Computed values

Crystal, Space group, System, Theory, Remark, Result, measured
h-boron nitride, #194, ε_biax = -2.4% in the (0001) plane, rev-vdW-DF2, -, lattice constant a 2.450 Å; lattice constant c 6.519 Å; density 2.433 g/cm³; mean distance to the nearest neighbour 1.414 Å; shortest distance from B to its first shell of neighbours 1.414 Å; longest distance from B to its first shell of neighbours 1.414 Å, "unstrained BN (hexagonal, P63/mmc): a = 2.51, c = 6.69 Å (293 K), density = 2.27 g/cm³ (theoretical density)"
rhombohedral Sb₂SeTe₂, #160, -, PET-OMAD-S+D3(BJ) (machine-learned potential), -, volume 27.8 Å³ per atom, "Sb2SeTe2 (R-3m): volume = 30.32 Å³/atom (302 K, diffraction)"
Mg10TlPb, C2, -, PET-MAD-S 1.6 (machine-learned potential), -, bulk modulus 40 GPa, -
tetragonal In₃PAs₂, #119, -, PBEsol+D3(BJ), doubtful: it includes the strain energy of another functional's geometry, energy relative to the C2221 order 1.728 meV/atom, -
B2 RuAl, Pm-3m, -, r2SCAN meta-GGA, -, elastic constant C44 136.0 GPa; Poisson's ratio (Hill average) 0.274; longitudinal speed of sound in a polycrystal 6.889 km/s; transverse speed of sound in a polycrystal 3.846 km/s; elastic Debye temperature 538.5 K, "Poisson's ratio = 0.28 (polycrystal, experimental column of Table 8)"
orthorhombic ordered W₀.₂₅Mo₀.₇₅S₂, #25, ε_biax = -1.2% in the (010) plane, PBE+D3(BJ), doubtful, mean electron mass 0.66 electron masses, -
orthorhombic SrPbTi₂O₆, #25, "(010) in-plane biaxial strain of -2.25%, no out-of-plane cell relaxation", DFT (PBEsol), -, mean distance to the nearest neighbour 2.031 Å; shortest distance from Sr to its first shell of neighbours 2.643 Å; longest distance from Sr to its first shell of neighbours 2.825 Å, -
monoclinic GeSn₂C₃, #12, -, DFT (PBEsol), -, density 6.452 g/cm³; mean distance to the nearest neighbour 1.852 Å; lattice constant a 20.61 Å; lattice constant b 2.739 Å; lattice constant c 6.385 Å; β of the conventional cell 98.62 °, -
2H-elemental silicon, -, uniaxially strained by +2.4% along [0001], GFN1-xTB (tight binding), -, "hole mass (harmonic mean over directions) 0.382 m_e; energy relative to the unstrained cell 5.888 meV/atom; uniaxial stress, positive in tension 3.527 GPa", unstrained Si (Fd-3m): hole mass = 0.56 m_e (averaged value)
GeSb₂Se₄, -, "freestanding sheet, uniaxial ΔL/L0 = +1% along the in-plane direction orthogonal to a shortest lattice vector", DFT (PBE), doubtful, electron affinity 4.81 eV, -
tetragonal BaPbSn₂O₆, #123, -, r2SCAN meta-GGA, -, mean electron mass 0.25 electron masses, -
tetragonal ordered MnSe₀.₂₅Te₀.₇₅, #99, "(001) in-plane biaxial strain of +1%, no out-of-plane cell relaxation", DFT-LDA, -, net moment 0.00 μB per atom, -
rock-salt magnesium sulphide, #225, at 2.5 gigapascals, r2SCAN0, -, calculated smallest direct gap 6.277 eV, -
beta-gallia, -, -, PBEsol+D3(BJ), -, volume 10.5 Å³ per atom, "volume = 10.44 Å³/atom (273 K, diffraction)"
orthorhombic iron disulphide, -, ε_biax = -1% in the (001) plane, DFT-LDA, -, volume 12.6 Å³ per atom, unstrained FeS2 (Pnnm): volume = 13.61 Å³/atom (diffraction)
GaAlN2, Pm, +0.75% biaxial strain in the (100) plane, HSE06@PBE, -, calculated band gap 2.98 eV, -